Calculated properties

When KNaS [P4/nmm] is calculated with hybrid DFT (HSE06), the theoretical bandgap is 3.5 eV.

When orthorhombic Sn3Rh5 [#65] is calculated with DFT (r2SCAN), the theoretical bandgap is 0.0 eV.

We ran DFT (r2SCAN) on trigonal Zn2BeSe2Te [#156] and found that its theoretical bandgap is 1.9 eV.

When tetragonal ordered Mg0.5Hg0.5S [#115] (at 2 GPa) is calculated with PBE0@PBE, the theoretical bandgap is 2.9 eV.

When LiAgPb2I6 [R3] (at 8 GPa) is calculated with DSH, the theoretical bandgap is 3.5 eV.

We ran hybrid DFT (HSE06) on cubic diamond (C) (+2.4% biaxial strain in the (110) plane) and found that its theoretical bandgap is 5.1 eV. In experiments on unstrained C (diamond, Fd-3m), the band gap is 5.47 eV (300 K).

We ran vdW-DF3-opt1 on hexagonal ZnTe [#186] and found that its theoretical bandgap is 1.2 eV. In experiments on ZnTe (P63mc), the band gap is 2.3 eV (nanostructure, micro-photoluminescence of single nanowires at room temperature).

We ran HSE12s on tetragonal IrHf [#123] (on the lattice of NbIr) and found that its theoretical bandgap is 0.0 eV.

When Nb3W [Pm-3n] (+2.25% shear strain between [001] and [110]) is calculated with optB86b-vdW, the theoretical bandgap is 0.0 eV.

When RbK2Br3 [P-3m1] (on the lattice of RbK2I3) is calculated with hybrid DFT (HSE06), the theoretical bandgap is 5.0 eV.

When trigonal PtHf2Se4Te2 [#156] is calculated with DFT (LDA), the theoretical bandgap is 0.0 eV.

When I4BrF3 [Imm2] is calculated with TPSS, the theoretical bandgap is 0.9 eV.

We ran hybrid DFT (HSE06) on orthorhombic GeSi5 [#44] (+3% uniaxial strain along [001]) and found that its theoretical bandgap is 0.9 eV.

We ran rVV10 on 1T-ZrS2 and found that its theoretical bandgap is 0.8 eV. Measurements on it find a band gap of 1.7 eV.

When monoclinic Mg2SrCs2S4 [#12] is calculated with DD-PBE0, the theoretical bandgap is 4.6 eV.

We ran DFT (r2SCAN) on LaCuAgGe2 [I-4m2] and found that its theoretical bandgap is 0.0 eV.

We ran rSCAN on trigonal Sn2Pb3MgSe6 [#156] (+1.8% shear strain between [11-20] and [1-100]) and found that its theoretical bandgap is 0.1 eV.

We ran DFT (LDA) on Tl2HfBr2I4 [C2/m] and found that its theoretical bandgap is 2.0 eV.

When orthorhombic MoMgO4 [#63] is calculated with DD-r2SCANH, the theoretical bandgap is 6.8 eV. In experiments on MoMgO4 (C2/m), the band gap is 4.97 eV (single crystal, optical absorption edge).

When tetragonal PbZnTi2 [#123] (on the lattice of Ti2ZnGa) is calculated with hybrid DFT (HSE06), the theoretical bandgap is 0.0 eV.

We ran hybrid DFT (HSE06) on tetragonal InZnRh2 [#123] (+2% biaxial strain in the (110) plane, other dimensions held) and found that its theoretical bandgap is 0.0 eV.

When monoclinic In3Ca3S3I2Cl [#8] is calculated with hybrid DFT (HSE06), the theoretical bandgap is 2.6 eV.

We ran hybrid DFT (HSE06) on KHI2 [P63/mmc] and found that its theoretical bandgap is 4.7 eV.

When monoclinic AlNb [#11] (on the lattice of VAl) is calculated with HSEsol, the theoretical bandgap is 0.0 eV.